In the lab, HfO2 (P21/c) at ambient pressure shows a shear modulus of 109.2 GPa (powder, sonic resonance at room temperature), a Young's modulus of 283.6 GPa (powder, sonic resonance at room temperature) and a Debye temperature of 484 K (polycrystal, from elastic constants, from sonic-resonance elastic moduli). In the lab, HfO2 (phase not stated) at ambient pressure shows a Poisson's ratio of 0.25 (bulk value). When monoclinic HfO2 in P21/c (at 4 GPa) is calculated with PET-OMAD-S (machine-learned potential), the Voigt–Reuss–Hill shear modulus is 107.7 GPa, the isotropic Young's modulus in the Voigt–Reuss–Hill (VRH) scheme is 269.7 GPa, the VRH Poisson's ratio is 0.253, the vL (polycrystal) is 5.547 km/s, the S-wave velocity of the polycrystalline material is 3.192 km/s and the ΘD (elastic) is 474.2 K.
When unstrained As2Te3 (C2/m) is measured, the volume is 28.47 Å³/atom (diffraction). We ran r2SCAN+D3(BJ) on alpha-As2Te3 in C2/m (-1.5% uniaxial strain along [001]) and found that its volume per atom is 28.8 A^3/atom.
When Ag1 Sc2 Zr2 in I4/mmm is calculated with r2SCAN, the ρλ product along [001] is 15.42 10⁻¹⁶ Ω m².
We ran PET-OMAD-S (machine-learned potential) on Al1 B8 Sc3 in P6/mmm and found that its c44 is 133.5 GPa, its highest Gamma-point phonon wavenumber of the calculated cell is 848.5 cm⁻¹, its excess enthalpy over a mechanical mixture of P6/mmm ScB2 and P6/mmm AlB2 is -28.45 meV/atom, its VRH Poisson's ratio is 0.135, its vL (polycrystal) is 10.53 km/s and its S-wave velocity of the polycrystalline material is 6.839 km/s.
Measurements on Y2O3 (C-type (bcc), Ia-3) find a formation enthalpy of -1906 kJ/mol, or -3.9501 eV/atom (298.15 K). When A-type Y2O3 is calculated with RPA@r2SCAN (remark: doubtful: it includes the strain energy of another functional's geometry), the E_f is -3.86 eV atom⁻¹.
We ran PBEsol on Zr2Pd3Si in R-3m and found that its E_f is -0.72 eV atom⁻¹.
When β-TeO3 (-0.8% biaxial strain in the (10-10) plane) is calculated with PBEsol, the computed smallest direct gap is 1.487 eV.
When Al4 Sc1 W2 in I4/mmm is calculated with SevenNet-0 (machine-learned potential), the Voigt–Reuss–Hill shear modulus is 36.43 GPa, the isotropic Young's modulus in the Voigt–Reuss–Hill (VRH) scheme is 100.9 GPa, the c11 is 182.5 GPa, the c12 is 129.0 GPa, the c13 is 113.4 GPa and the c33 is 235.9 GPa.